At the r²SCAN level, YPtSbO$_6$ (P312) (temperature: 300) shows a r2SCAN-BTE phonon thermal conductivity at 300 K, maximised over all directions of 17.38 W/(m K), a direction-averaged phonon thermal conductivity of the isotopically pure crystal at 300 K from the Boltzmann transport equation with r2SCAN of 14.88 W/(m K), a four-phonon contribution to the total scattering rate of heat-carrying phonons at 300 K (BTE, r2SCAN) of 2.5 %, a cutoff MFP giving half of the total lattice thermal conductivity at 300 K by the BTE with the r2SCAN meta-GGA of 63.7 nm, a lattice thermal conductivity along the a axis at 300 K from the Boltzmann transport equation with r2SCAN of 17.38 W/(m K) and a κ$_L$ along b at 300 K (r2SCAN, phonon BTE) of 17.38 W/(m K).
At the r2SCAN+rVV10 level, PdSnS (P213) (temperature: 300) shows a r2SCAN-BTE phonon thermal conductivity at 300 K, maximised over all directions of 14.29 W/(m K), a direction-averaged phonon thermal conductivity of the isotopically pure crystal at 300 K from the Boltzmann transport equation with r2SCAN of 14.81 W/(m K), a four-phonon contribution to the total scattering rate of heat-carrying phonons at 300 K (BTE, r2SCAN) of 5.0 %, a cutoff MFP giving half of the total lattice thermal conductivity at 300 K by the BTE with the r2SCAN meta-GGA of 171.5 nm, a lattice thermal conductivity along the a axis at 300 K from the Boltzmann transport equation with r2SCAN of 14.29 W/(m K) and a κ$_L$ along b at 300 K (r2SCAN, phonon BTE) of 14.29 W/(m K).
At the r²SCAN level, CaPt$_3$O$_6$ (Immm) shows a r2SCAN-BTE phonon thermal conductivity at 300 K, maximised over all directions of 12.74 W/(m K) and a lattice heat conductivity over linear thermal expansivity (λ$_{lat}$/α) at 300 K with the r2SCAN functional of 1.52 MW/m.
At the r2SCAN+rVV10 level, AlSb (F$\bar{4}$3m) (temperature: 300) shows a r2SCAN-BTE phonon thermal conductivity at 300 K, maximised over all directions of 56.25 W/(m K), a direction-averaged phonon thermal conductivity of the isotopically pure crystal at 300 K from the Boltzmann transport equation with r2SCAN of 58.64 W/(m K), a 4ph share of heat-carrying phonon scattering at T = 300 K in vdW-corrected r2SCAN of 21 %, a cutoff MFP giving half of the total lattice thermal conductivity at 300 K by the BTE with the r2SCAN meta-GGA of 324.6 nm, a lattice thermal conductivity along the a axis at 300 K from the Boltzmann transport equation with r2SCAN of 56.25 W/(m K) and a κ$_L$ along b at 300 K (r2SCAN, phonon BTE) of 56.25 W/(m K). Experimentally, it has a thermal conductivity of 0.57 W/(cm K) (300 K, lattice part).
At the r2SCAN+rVV10 level, CuCdAuSiTe4 (Pc) shows a r2SCAN-BTE phonon thermal conductivity at 300 K, maximised over all directions of 0.54 W/(m K).
At the r2SCAN+rVV10 level, ZnSi2S (R3m) (temperature: 300) shows a r2SCAN-BTE phonon thermal conductivity at 300 K, maximised over all directions of 22.58 W/(m K), a direction-averaged phonon thermal conductivity of the isotopically pure crystal at 300 K from the Boltzmann transport equation with r2SCAN of 22.28 W/(m K), a four-phonon contribution to the total scattering rate of heat-carrying phonons at 300 K (BTE, r2SCAN) of 8.4 %, a cutoff MFP giving half of the total lattice thermal conductivity at 300 K by the BTE with the r2SCAN meta-GGA of 88.7 nm, a lattice thermal conductivity along the a axis at 300 K from the Boltzmann transport equation with r2SCAN of 22.58 W/(m K) and a κ$_L$ along b at 300 K (r2SCAN, phonon BTE) of 22.58 W/(m K).
According to r²SCAN, TiGe$_2$O$_6$ (C2/c) has a r2SCAN-BTE phonon thermal conductivity at 300 K, maximised over all directions of 4.86 W/(m K).
At the r2SCAN+rVV10 level, NaGaTe2 (I4/mcm) (temperature: 300) shows a r2SCAN-BTE phonon thermal conductivity at 300 K, maximised over all directions of 2.09 W/(m K), a direction-averaged phonon thermal conductivity of the isotopically pure crystal at 300 K from the Boltzmann transport equation with r2SCAN of 1.09 W/(m K), a four-phonon contribution to the total scattering rate of heat-carrying phonons at 300 K (BTE, r2SCAN) of 27.4 %, a cutoff MFP giving half of the total lattice thermal conductivity at 300 K by the BTE with the r2SCAN meta-GGA of 6.5 nm, a lattice thermal conductivity along the a axis at 300 K from the Boltzmann transport equation with r2SCAN of 0.57 W/(m K) and a κ$_L$ along b at 300 K (r2SCAN, phonon BTE) of 0.57 W/(m K).
At the r²SCAN level, chalcopyrite CuGaTe$_2$ (temperature: 300) shows a r2SCAN-BTE phonon thermal conductivity at 300 K, maximised over all directions of 11.84 W/(m K), a direction-averaged phonon thermal conductivity of the isotopically pure crystal at 300 K from the Boltzmann transport equation with r2SCAN of 12.08 W/(m K), a four-phonon contribution to the total scattering rate of heat-carrying phonons at 300 K (BTE, r2SCAN) of 15.0 %, a cutoff MFP giving half of the total lattice thermal conductivity at 300 K by the BTE with the r2SCAN meta-GGA of 174.4 nm, a lattice thermal conductivity along the a axis at 300 K from the Boltzmann transport equation with r2SCAN of 11.84 W/(m K) and a κ$_L$ along b at 300 K (r2SCAN, phonon BTE) of 11.84 W/(m K). In the lab, it shows a thermal conductivity of 7.4 W/(m K) (300 K).
According to r²SCAN, rhombohedral LaAlO$_3$ (temperature: 300) has a r2SCAN-BTE phonon thermal conductivity at 300 K, maximised over all directions of 10.97 W/(m K), a direction-averaged phonon thermal conductivity of the isotopically pure crystal at 300 K from the Boltzmann transport equation with r2SCAN of 9.83 W/(m K), a four-phonon contribution to the total scattering rate of heat-carrying phonons at 300 K (BTE, r2SCAN) of 10.1 %, a cutoff MFP giving half of the total lattice thermal conductivity at 300 K by the BTE with the r2SCAN meta-GGA of 4.1 nm, a lattice thermal conductivity along the a axis at 300 K from the Boltzmann transport equation with r2SCAN of 9.24 W/(m K) and a κ$_L$ along b at 300 K (r2SCAN, phonon BTE) of 9.24 W/(m K). As measured, it has a thermal conductivity of 0.32 W/(cm K) (single crystal, substrate at superconducting YBCO bolometer operating temperature).
At the r²SCAN level, cubic spinel Zn$_2$GeO$_4$ (temperature: 300) shows a r2SCAN-BTE phonon thermal conductivity at 300 K, maximised over all directions of 11.00 W/(m K), a direction-averaged phonon thermal conductivity of the isotopically pure crystal at 300 K from the Boltzmann transport equation with r2SCAN of 11.22 W/(m K), a four-phonon contribution to the total scattering rate of heat-carrying phonons at 300 K (BTE, r2SCAN) of 8.1 %, a cutoff MFP giving half of the total lattice thermal conductivity at 300 K by the BTE with the r2SCAN meta-GGA of 71.3 nm, a lattice thermal conductivity along the a axis at 300 K from the Boltzmann transport equation with r2SCAN of 11.00 W/(m K) and a κ$_L$ along b at 300 K (r2SCAN, phonon BTE) of 11.00 W/(m K).
At the r²SCAN level, ZnBe$_2$Te$_3$ (Cmc2$_1$) (temperature: 300) shows a r2SCAN-BTE phonon thermal conductivity at 300 K, maximised over all directions of 19.43 W/(m K), a direction-averaged phonon thermal conductivity of the isotopically pure crystal at 300 K from the Boltzmann transport equation with r2SCAN of 19.44 W/(m K), a four-phonon contribution to the total scattering rate of heat-carrying phonons at 300 K (BTE, r2SCAN) of 6.9 %, a cutoff MFP giving half of the total lattice thermal conductivity at 300 K by the BTE with the r2SCAN meta-GGA of 203.1 nm, a lattice thermal conductivity along the a axis at 300 K from the Boltzmann transport equation with r2SCAN of 16.86 W/(m K) and a κ$_L$ along b at 300 K (r2SCAN, phonon BTE) of 17.62 W/(m K).